Within DFT-r2SCAN, orthorhombic-I ZrO2 (Pbca) (-0.8% biaxial strain in the (001) plane) is found to have an average volume per atom of 11.2 Å3/atom. In the lab, unstrained ZrO2 (P21/c) shows a volume of 11.72 Å³/atom (diffraction).

LiAuF2 (R-3m, no. 166) was studied in DFT-HSE06, where its average volume per atom equals 12.3 Å3/atom.

4H-zinc sulfide (+5.4% shear strain between [0001] and [1-100]) was studied in DFT-r2SCAN, where its electron band mass equals 0.20 m_0. Experiment gives unstrained ZnS (phase not stated) an electron mass of 0.28 m_e (300 K).

Within DFT-PBEsol, CaPdP (P6_3/mmc, no. 194) (-1% biaxial strain in the (10-10) plane) is found to have a density of electronic states g(E) within roughly 0.2 eV on either side of the Fermi level of 0.622 states/eV per atom, a strain energy per atom of 1.759 meV/atom and a half-trace of the in-plane stress tensor (compression negative) of -1.398 GPa.

D03 triiron aluminide (+1.5% uniaxial strain along [110]) was studied in PBEsol+DMFT, where its calculated band gap E_g equals 0.00 eV. Measurements on unstrained Fe3Al (Fm-3m) find a band gap of 0 eV (metallic, no gap).

ordered Al0.5Ga1.5O3 (R3, no. 146) (+3% biaxial strain in the (0001) plane, other dimensions held) was studied in HSE06@PBE, where its calculated band gap E_g equals 4.34 eV. In experiments on Al0.5Ga1.5O3 (alloy, monoclinic beta, C2/m), the band gap is 5.15 eV (film, XPS energy loss onset).

Within DFT-PBEsol, NiLi2Mn2O6 (R3, no. 146) is found to have a largest local magnetic moment (spin contribution) of 2.660 Bohr magnetons.

Fe3Rh2 (P4/mmm) was studied in DFT-PBEsol, where its polycrystalline shear wave velocity equals 3.083 km/s and its Debye characteristic temperature from elastic data equals 440.3 K.

Within DFT-PBEsol, CaInAsSe (R3m, no. 160) is found to have a lowest zone-center optical phonon frequency (negative if imaginary) of 28.98 cm⁻¹.

ordered Cd0.75Zn0.25S0.75Te0.25 (P3m1, no. 156) (-1% uniaxial strain along [11-20]) was studied in SevenNet-0+D3(BJ) (machine-learned potential), where its strain energy per atom equals -0.114 meV/atom and its tension-positive uniaxial stress equals -0.187 GPa.

Within DFT-HSE06, SrRuTeO6 (P312, no. 149) is found to have a hole effective mass (harmonic mean over directions) of 2.386 m_0 and a largest local magnetic moment (spin contribution) of 1.578 Bohr magnetons.

Within DFT (LDA), ZrCo2Ga (Fm-3m, no. 225) (on the lattice of ZrPd2Ga) is found to have a density of electronic states g(E) within roughly 0.2 eV on either side of the Fermi level of 0.559 states/eV per atom, an average band velocity magnitude at E_F of 2.976 10⁵ m/s, a spin polarization around the Fermi energy of 57.30 % and a largest local magnetic moment (spin contribution) of 0.587 Bohr magnetons.